## MoNZr (P4/nmm), under 8 GPa
DFT (PBEsol) results
volume per atom: 12.8 Å³ per atom

## CuCdZn5Se7 (R3m)
PET-OMat-S (machine-learned potential) results
volume per atom: 24.0 Å³ per atom

## AgSTe2 (Cm)
vdW-DF3-opt2 results
volume per atom: 25.5 Å³ per atom

## As3Ga6P2Sb (Pmm2)
DFT (PBEsol) results
volume per atom: 22.6 Å³ per atom

## Hf3O8Ti (C2/m)
r2SCAN+D3(BJ) results
volume per atom: 11.9 Å³ per atom

## C3N6Y2 (C2/m), (001)-plane biaxial strain: -1.2%
PET-OMat-S (machine-learned potential) results
volume per atom: 12.7 Å³ per atom

## NaLa2NbO6 (R3)
optB88-vdW results
volume per atom: 14.3 Å³ per atom

## Ag5BrF4 (I4/m)
HSE06 hybrid DFT results
volume per atom: 17.2 Å³ per atom

## N4NbRuV2 (P3m1)
SOGGA results
volume per atom: 9.2 Å³ per atom

## CuPt2Zn (P4/mmm)
MACE-MPA-0 (machine-learned potential) results
volume per atom: 14.2 Å³ per atom

## Li2O4Rb2Th (C2/m), (010)-plane biaxial strain: +1.5%
r2SCAN meta-GGA results
volume per atom: 16.6 Å³ per atom

## GaMn6Si3Sn2 (Cmmm), under 16 GPa
HSE03 results
remark: doubtful: the cell isn't fully relaxed
volume per atom: 12.2 Å³ per atom

## CoSiTi (P-62m), +1.2% [11-20] uniaxial strain
PET-MAD-S 1.6 (machine-learned potential) results
volume per atom: 12.8 Å³ per atom

## InGa3AlP5 (R3m)
optPBE-vdW results
volume per atom: 22.2 Å³ per atom

## O2SrTl2 (R-3m)
r2SCAN+D3(BJ) results
volume per atom: 20.6 Å³ per atom

## RuRhSn4 (I422)
r2SCAN meta-GGA results
volume per atom: 19.6 Å³ per atom

## AsCd4Cs2K2P3 (Cm)
HSE06 hybrid DFT results
volume per atom: 31.2 Å³ per atom

## Zr3Zn2Sn (P4/mmm)
SOGGA results
volume per atom: 18.9 Å³ per atom

## RbCeS2 (R-3m)
B1WC results
volume per atom: 29.0 Å³ per atom
observed: volume = 29.77 Å³/atom (293 K, diffraction)

## AsBiLa4Sb2 (P2/m)
HISS+SOC results
volume per atom: 33.9 Å³ per atom

## Ba3Bi4Cu2Mg2 (P-3m1)
DFT (PBEsol) results
volume per atom: 31.2 Å³ per atom

## AuPt (P4/nmm)
SG4 results
volume per atom: 15.9 Å³ per atom

## Zr3Ti3MnCo2Pd3 (Cmm2)
r2SCAN meta-GGA results
volume per atom: 15.6 Å³ per atom

## TiP-type AsZr (P6_3/mmc), under 5 GPa
HSE06 hybrid DFT results
volume per atom: 19.5 Å³ per atom
observed: AsZr (P63/mmc) at ambient pressure: volume = 20.16 Å³/atom (diffraction)

## Nb2O5 (C2/m), +1.6% [100] uniaxial strain
r2SCAN meta-GGA results
volume per atom: 17.6 Å³ per atom
observed: unstrained Nb2O5 (C2/m): volume = 14.64 Å³/atom (diffraction)

## HfCuAl5 (P4/mmm)
r2SCAN meta-GGA results
volume per atom: 16.4 Å³ per atom

## MgTe2Zn (Pmn2_1)
r2SCAN meta-GGA results
volume per atom: 31.1 Å³ per atom

## GePb2Sn2 (R-3m)
DFT (PBEsol) results
volume per atom: 34.7 Å³ per atom

## Cs2HfSe3 (Cmcm)
MACE-MPA-0+D3(BJ) (machine-learned potential) results
volume per atom: 36.8 Å³ per atom

## AlCuHfIr (F-43m)
r2SCAN+SOC results
volume per atom: 15.3 Å³ per atom

## I4KRb3 (Cmmm)
PET-OMat-S (machine-learned potential) results
volume per atom: 51.0 Å³ per atom

## HfO6SnZn2 (R3)
HSE06 hybrid DFT results
volume per atom: 11.5 Å³ per atom